Simulation summary

EAM (force field) gives CoMo3 in R-3m (remark: not the ground state) a volume of 14.9 Å³/atom.

PET-OMat-S+D3(BJ) (machine-learned potential) predicts that BiSbSe3 in Cm (at 4.5 GPa) has a volume of 24.2 Å³/atom.

DFT (PBEsol) gives Fe4MnTa in P63mc a volume of 11.8 Å³/atom.

GFN1-xTB (tight binding) gives ZrMoS4 in P-6m2 (remark: doubtful: it relaxed to a cell whose proportions differ from the given one's by over 8%) a volume of 19.5 Å³/atom.

EAM (force field) gives FeNi2 in Cmcm a volume of 10.5 Å³/atom.

r²SCAN+D3(BJ) predicts that lead tetrafluoride in I4/mmm (at 2 GPa) has a volume of 13.6 Å³/atom. Measurements on PbF4 (I4/mmm) at ambient pressure find a volume of 14.48 Å³/atom (diffraction).

SevenNet-0 (machine-learned potential) predicts that Cu2FeGeS4 in I-42m (+1.6% uniaxial strain along [001]) (remark: not the ground state) has a volume of 18.8 Å³/atom. Experimentally, unstrained Cu2FeGeS4 (I-42m) has a volume of 18.63 Å³/atom (diffraction).

DFT (r2SCAN) predicts that SnSi5 in P3m1 has a volume of 22.3 Å³/atom.

DFT-LDA predicts that GeSi3 in P3m1 (-1% biaxial strain in the (10-10) plane) has a volume of 19.7 Å³/atom.

PBE+U predicts that B2BaCrO6 in R-3 has a volume of 12.4 Å³/atom.

CHGNet 0.3.0 (machine-learned potential) predicts that ordered GaAs0.8Sb0.2 in Imm2 (+1% biaxial strain in the (010) plane) has a volume of 25.1 Å³/atom.

MS2 predicts that zinc-blende beryllium selenide has a volume of 17.0 Å³/atom.

DFT-LDA gives AlSb in Cm (started as Cm) a volume of 22.6 Å³/atom. Measurements on AlSb (F-43m) find a volume of 28.86 Å³/atom (diffraction).

vdW-DF-cx predicts that ordered In0.75Ga0.25As0.5Sb0.5 in R3m (+0.5% uniaxial strain along [11-20]) has a volume of 30.9 Å³/atom.

DFT (PBE) predicts that antimony(III) fluoride in Fm-3m has a volume of 11.5 Å³/atom. Experiment gives SbF3 (Ama2) a volume of 16.76 Å³/atom (diffraction).

SevenNet-l3i5 (machine-learned potential) gives C6Si5Sn in P3m1 a volume of 11.4 Å³/atom.

DFT (PBEsol) predicts that ordered Ba0.5Sr0.5Hf0.5Ti0.5O3 in F-43m (at 5 GPa) has a volume of 12.8 Å³/atom.

PET-OMat-S (machine-learned potential) predicts that WSnS4 in Cmmm (remark: doubtful: it relaxed to a cell whose proportions differ from the given one's by over 8%) has a volume of 22.1 Å³/atom.

DFT-LDA gives PbCdSn2S4 in C2/m (-0.75% biaxial strain in the (100) plane) a volume of 22.5 Å³/atom.

EAM (force field) predicts that Cu3Ni2 in C2/m (-1.5% biaxial strain in the (001) plane) has a volume of 11.5 Å³/atom.

PET-MAD-S 1.6 (machine-learned potential) gives ordered In0.5Ga0.5As0.5P0.5 in Pmm2 a volume of 24.2 Å³/atom.

BLYP gives ScAl3O6 in R3 a volume of 9.7 Å³/atom.

PBE+U gives Al4EuRh in Pmma a volume of 19.3 Å³/atom.

r²SCAN+D3(BJ)-ATM gives WSiGe in P3212 (+0.75% uniaxial strain along [0001]) a volume of 14.1 Å³/atom.